Simulation summary

We ran r²SCAN on In3AlS4Se2 [Cm, No. 8] and found that its conduction-band effective mass is 0.30 m₀. We ran PET-OMat-S (machine-learned potential) on La2SbSe [P4/mmm, No. 123] (remark: without LO-TO splitting) and found that its top zone-centre optical mode is 162 1/cm. We ran MACE-MPA-0 (machine-learned potential) on WVNbTi [F-43m, No. 216] (at 6 GPa) (remark: without LO-TO splitting) and found that its top zone-centre optical mode is 263 1/cm. We ran r²SCAN on CdBaOPo [P6_3mc, No. 186] (+0.75% biaxial strain in the (10-10) plane) and found that its c-axis length is 13.60 Å, its ρ is 6.586 g cm⁻³, its average nearest-neighbor distance ⟨d_NN⟩ is 2.454 Å, its shortest Ba–X distance (X in the first shell) is 2.650 Å, its longest Ba bond length in the first coordination shell is 2.665 Å and its out-of-plane strain ε_⊥ for the (10-10) orientation is -0.655 %. We ran HSE12 on ordered Sn0.5Si0.5O2 [I-4, No. 82] and found that its calculated bandgap is 5.77 eV. We ran GGA-PBEsol on Pb4K3CsO6 [R3, No. 146] and found that its ε_s is 10.6. When LaSc2In [P4/mmm] is calculated with HSE06, the calculated bandgap is 0.00 eV. When ZnHgCd4Te6 [P3m1, No. 156] is calculated with r²SCAN (remark: without LO-TO splitting), the top zone-centre optical mode is 180 1/cm. We ran r²SCAN on ordered Ge0.75Sn0.25Te [I-42m, No. 121] (on the lattice of Cd3SnTe4) and found that its N(E) within ~0.2 eV of E_F is 0.223 states/eV per atom. When Y2AsTe [R3m] is calculated with r²SCAN, the ab-plane electron-phonon resistivity at room temperature is 34.07 μΩ-cm, the 300 K lattice-scattering resistivity along c is 246.7 μΩ-cm, the electron-phonon coupling constant λ is 0.333 and the electronic MFP λ_e (T = 300 K) is 5.104 nm. When Ni5Nb [Cmmm, No. 65] is calculated with WC (remark: doubtful: the average over energy may be far from the value at the Fermi level itself, and can even change the other way), the N(E) within ~0.2 eV of E_F is 0.859 states/eV per atom. When AuK4Br2Cl [P2/m, No. 10] is calculated with r²SCAN, the calculated minimum direct band gap is 3.614 eV. When wolframite-type nickel molybdate (-1.2% uniaxial strain along [100]) is calculated with GGA-PBEsol (remark: not the ground state), the magnetic moment per atom is 0.33 μB/atom. When V6CN2 [P-31m] is calculated with GGA-PBEsol, the elastic tensor component C33 is 462.5 GPa, the elastic tensor component C44 is 146.0 GPa, the VRH Poisson's ratio is 0.285, the longitudinal acoustic velocity (polycrystalline average) is 8.718 km s⁻¹, the polycrystalline shear wave velocity is 4.783 km s⁻¹ and the θ_D from elastic constants is 729.1 K. When La2AsSe [R-3m, No. 166] is calculated with PET-OMAD-S (machine-learned potential), the volume is 28.2 Å3/atom. We ran r2SCAN+rVV10 on WZnSe4 [C2/c, No. 15] (at 3 GPa) (remark: doubtful: the average over energy may be far from the value at the Fermi level itself, and can even change the other way) and found that its N(E) within ~0.4 eV of E_F is 0.284 states/eV per atom. When Mo2PtNi [Pmmm] is calculated with r²SCAN, the K_0 is 273 GPa. We ran HSE06 on SiO2 (silicon dioxide) [I4/m, No. 87] (remark: without LO-TO splitting) and found that its top zone-centre optical mode is 995 1/cm. As measured, SiO2 (rutile (stishovite), P42/mnm) has a highest zone-centre phonon of 967 cm⁻¹ (Raman scattering). When GaCoFeTi [F-43m, No. 216] is calculated with GGA-PBEsol, the N(E) within ~0.2 eV of E_F is 0.192 states/eV per atom, the mean Fermi speed is 2.343 10⁵ m/s, the G_Hill is 124.2 GPa, the Young's modulus E in the Hill approximation is 312.6 GPa, the elastic tensor component C11 is 364.1 GPa and the elastic tensor component C12 is 141.2 GPa. We ran LDA on Pb2TeBr2 [R-3m, No. 166] and found that its ε_s is 33.6. We ran HSE06 on B3As2Sb [P3m1, No. 156] and found that its calculated bandgap is 1.34 eV. We ran BEEF-vdW on RuSrTeO6 [P312, No. 149] and found that its volume is 14.8 Å3/atom. When Ti2Sr2Ba2Te7Se [P1, No. 1] is calculated with PET-OMat-S (machine-learned potential), the θ_D from elastic constants is 142.5 K. We ran r2SCAN+rVV10 on Zn3Cd4S5Te2 [R3m, No. 160] (-0.5% biaxial strain in the (0001) plane) and found that its volume is 24.8 Å3/atom. We ran HISS on ordered Mo0.25W0.75O2 [Pm-3m, No. 221] and found that its calculated bandgap is 2.80 eV. When Cu2W [P6/mmm, No. 191] (on the lattice of TiCu2) is calculated with LDA (remark: doubtful), the mean Fermi speed is 2.913 10⁵ m/s. When CaBa2B2SeS5 [Cm, No. 8] is calculated with HSE06, the maximum phonon frequency at Γ (simulation cell) is 867.5 1/cm and the energy relative to the composition-weighted average of Ba2CaB2S6 and Ba2CaB2Se6 in their C2/m forms is 0.594 meV per atom. We ran LAK on In4AlP4Sb [R3m] and found that its conduction-band effective mass is 0.11 m₀. When Nb2C (niobium subcarbide) [P-3m1, No. 164] (-3.6% uniaxial strain along [0001], other dimensions held) is calculated with r²SCAN, the N(E) within ~0.2 eV of E_F is 0.415 states/eV per atom, the mean Fermi speed is 3.407 10⁵ m/s, the energy relative to the unstrained structure is 27.94 meV per atom and the stress along the uniaxial loading direction (positive for tension) is -17.80 GPa. We ran AM05 on InAgSr [Imm2, No. 44] and found that its N(E) within ~0.2 eV of E_F is 0.562 states/eV per atom. We ran GGA-PBEsol on Ga2BaSi2 [P-3m1, No. 164] (remark: without LO-TO splitting) and found that its top zone-centre optical mode is 311 1/cm. We ran HISS on Mg2Ca2Sr2Sb2AsP [Cm, No. 8] and found that its hole conductivity effective mass (directional harmonic mean) is 0.353 m₀ and its energy relative to the composition-weighted average of Sr2Ca2Mg2AsP3 and Sr2Ca2Mg2Sb3As in their Cm forms is 23.02 meV per atom.